Computed values

With DFT-PBEsol, we obtain for ScHf$_{6}$TaGe$_{16}$ in C2 a magnetic moment per atom of 0.00 μB/atom.

Calculations on Zr3NiPt2In2Te in Imm2 with DFT-PBEsol yield a magnetic moment per atom of 0.00 μB/atom.

With DFT-r2SCAN, we obtain for Hf3Au4Sn4 in Pmn21 a calculated density of 12.07 g/cc, a cohesion energy of 4.50 eV atom⁻¹ and a DOS at the Fermi level of 0.16 per eV per atom.

With DFT-r2SCAN, we obtain for Cd3BeO4 in Pnma a magnetic moment per atom of 0.00 μB/atom.

With an optimally tuned hybrid (PBE-based), we obtain for orthorhombic Bi$_{2}$SiO$_{5}$ in Cmc2$_{1}$ a tuned amount of Fock exchange in the short range of 28.7 % and a spread of the Wannier function used for tuning of 1.03 Å².

Calculations on NaNbS6 in Cc with r²SCAN+rVV10 yield a rigidity modulus of 15 GPa and a modulus of elasticity of 38 GPa.

With DFT-r2SCAN, we obtain for RbSc$_{3}$Zr$_{4}$B$_{12}$O$_{2}$ in P$\bar{6}$m2 a calculated density of 5.12 g/cc, an energy above the lowest-energy combination of other phases of 111 meV/atom, a cohesion energy of 6.52 eV atom⁻¹ and a DOS at the Fermi level of 0.20 per eV per atom.

Calculations on Sc$_{23}$MoTeSe$_{23}$S$_{24}$ in P1 with DFT-r2SCAN yield an E$_{form}$ of -1.63 eV atom⁻¹.

With DFT-r2SCAN, we obtain for Os$_{3}$Ir$_{2}$B in P$\bar{6}$m2 a calculated density of 20.72 g/cc, an energy above the lowest-energy combination of other phases of 51 meV/atom, a cohesion energy of 7.47 eV atom⁻¹ and a DOS at the Fermi level of 0.55 per eV per atom.

Calculations on KTi₂As₂O in #123 with DFT-r2SCAN yield a calculated density of 4.13 g/cc, an energy above the lowest-energy combination of other phases of 14 meV/atom, a cohesion energy of 4.67 eV atom⁻¹ and a DOS at the Fermi level of 0.39 per eV per atom.

Calculations on ordered ZrCuGe$_{0.5}$Si$_{0.5}$ in I4mm with DFT-r2SCAN yield a magnetic moment per atom of 0.00 μB/atom.

Calculations on NaYTe$_{2}$ in R$\bar{3}$m with DFT-HSE06 yield a theoretical minimum direct energy gap of 2.97 eV and a theoretical band gap in the presence of spin-orbit coupling of 1.54 eV.

Calculations on NaPaO$_{3}$ in R3c with DFT-HSE06 yield a theoretical minimum direct energy gap of 5.14 eV.

Calculations on Co$_{2}$TaTe$_{2}$ in Pnma with r²SCAN+rVV10 yield a theoretical VBM–CBM gap of 0.00 eV.

Calculations on Al$_{7}$Te$_{8}$I$_{3}$Cl$_{2}$ in P1 with r²SCAN+D4 yield an average volume per atom of 33.5 Å³/atom.

Calculations on Cu$_{5}$As$_{2}$ in R$\bar{3}$m with DFT-r2SCAN yield a calculated density of 7.11 g/cc, an energy above the lowest-energy combination of other phases of 80 meV/atom, a cohesion energy of 3.53 eV atom⁻¹ and a DOS at the Fermi level of 0.40 per eV per atom. As measured, Cu5As2 (koutekite, hexagonal, P63/mmc) has a density of 8.48 g/cm³ (measured specific gravity).

Calculations on Zn$_{3}$Al$_{6}$SiP$_{4}$Se$_{8}$ in I$\bar{4}$ with DFT-r2SCAN yield an E$_{form}$ of -0.82 eV atom⁻¹.

With DFT-r2SCAN, we obtain for Zr7VFeNi7As8 in Pm an average volume per atom of 15.2 Å³/atom.

With DFT-HSE06, we obtain for Mg$_{3}$Sb$_{2}$ in P$\bar{3}$m1 a theoretical VBM–CBM gap of 0.62 eV. Experimentally, it has a band gap of 0.82 eV (0 K).

With DFT-r2SCAN, we obtain for Pd$_{7}$RhS$_{8}$ in Pm an average volume per atom of 17.3 Å³/atom.

With DFT-r2SCAN, we obtain for Be$_{3}$TaN$_{3}$ in P$\bar{6}$m2 a magnetic moment per atom of 0.00 μB/atom.

With DFT-HSE06, we obtain for Nd$_{2}$PdO$_{4}$ in Cmce (remark: 4f levels left out) a theoretical VBM–CBM gap of 1.53 eV.

With DFT-r2SCAN, we obtain for Ga$_{4}$As$_{2}$O$_{9}$ in Pmna an incompressibility of 125 GPa.

With DFT-r2SCAN, we obtain for Li$_{2}$CuAsS$_{4}$ in I$\bar{4}$ an optical dielectric constant calculated with r2SCAN of 6.09.

Calculations on InAlO$_{3}$ in R3c with DFT-r2SCAN yield a theoretical VBM–CBM gap of 3.13 eV.

Calculations on CoP in P2$_{1}$/c with DFT-r2SCAN yield an E$_{form}$ of -0.45 eV atom⁻¹. Measurements on CoP (Pnma) find a formation enthalpy of -35 kcal/mol (298 K).

With the study of doping limits (r²SCAN, against HSE06's band edges), we obtain for InGa3Sb4 in Pmn21 a p-type doping limit above the VBM of -0.93 eV and a depth of the n-type pinning level below the bottom of the conduction band of -0.41 eV.

With DD-r²SCANH, we obtain for T2-MgAl2C2 in P-3m1 an energy by which the lowest direct gap exceeds the band gap with the DD-r2SCANH functional of 1.33 eV.

With evGW0 from r²SCAN, we obtain for Li2CdGeSe4 in Pmn21 a minimum vertical QP gap in eigenvalue-only self-consistent GW with fixed W (evGW0) of 3.25 eV. Experimentally, Li2CdGeSe4 (Pna21) has a band gap of 2.5 eV (powder, diffuse reflectance).

Calculations on Pt$_{14}$Te$_{25}$ in P3 with r²SCAN+rVV10 yield an average volume per atom of 24.3 Å³/atom.

Calculations on LiNiSb in F-43m with r²SCAN+rVV10 yield an incompressibility of 83 GPa.

With DFT-r2SCAN, we obtain for Nb$_{3}$Al$_{2}$C$_{2}$ in I4/mmm a calculated density of 6.15 g/cc, an energy above the lowest-energy combination of other phases of 212 meV/atom, a cohesion energy of 6.36 eV atom⁻¹ and a DOS at the Fermi level of 0.48 per eV per atom.